Calculated properties

DFT (PBE) run on B2 iron rhodium (No. 221), (110) face, t_film = 12.8 Å finished: spin polarisation in the vicinity of the Fermi level = -73.03 %, highest spin moment of any atom = 3.285 μ_B
PBE+D3(BJ) run on WVS2Se2 (P-6m2), neutral Se vacancy, 24-atom cell finished: spin polarisation in the vicinity of the Fermi level = -26.83 %, net μ_spin per cell = 2.807 μ_B, highest spin moment of any atom = 0.673 μ_B
DFT (PBEsol) run on Ti2Ni (No. 225), neutral boron interstitial (B_i), calculated in a cell of 24 atoms finished: spin polarisation in the vicinity of the Fermi level = 4.22 %
DFT (PBE) run on fcc elemental silver, substitutional iron atom (FeAg), 1-in-27 replacement finished: spin polarisation in the vicinity of the Fermi level = -26.09 %, net μ_spin per cell = 2.491 μ_B, highest spin moment of any atom = 2.918 μ_B
DFT (PBEsol) run on RuZrSr2O6 (No. 87), neutral vacancy on the oxygen sublattice (VO) (4-fold site), calculated in a cell of 30 atoms finished: spin polarisation in the vicinity of the Fermi level = -68.51 %
DFT (PBEsol) run on bcc elemental iron (No. 229), (110) face, t_film = 5.9 Å (remark: doubtful) finished: spin polarisation in the vicinity of the Fermi level = -17.30 %
DFT (PBE) run on MnCo3 (Pm-3m) (remark: doubtful) finished: spin polarisation in the vicinity of the Fermi level = 39.76 %
DFT (PBE) run on CeSn3, (111) film, about 8 Å thick, with La for the outermost Ce finished: spin polarisation in the vicinity of the Fermi level = 45.68 %, highest spin moment of any atom = 0.820 μ_B
DFT (PBE) run on Ni2FeMn (No. 119), (100) face, t_film = 3.6 Å (remark: doubtful) finished: spin polarisation in the vicinity of the Fermi level = -62.98 %
DFT (PBEsol) run on Cu2MnSn (Cmcm), (001) surface, 6.5 Å film (remark: doubtful) finished: spin polarisation in the vicinity of the Fermi level = -19.47 %
r2SCAN meta-GGA run on LiLaVO4 (P4/nmm), (100) surface, 3.8 Å film (remark: doubtful: differences from other cells or methods may come from unequal k-meshes, smearings or other settings) finished: spin polarisation in the vicinity of the Fermi level = 100 %
DFT (PBEsol) run on Fe2AlB2 (Cmmm) finished: spin polarisation in the vicinity of the Fermi level = -5.61 %, highest spin moment of any atom = 1.287 μ_B; vs lab value: ordered moment = 1.4 μB (orthorhombic AlFe2B2 type, for Fe, neutron powder diffraction)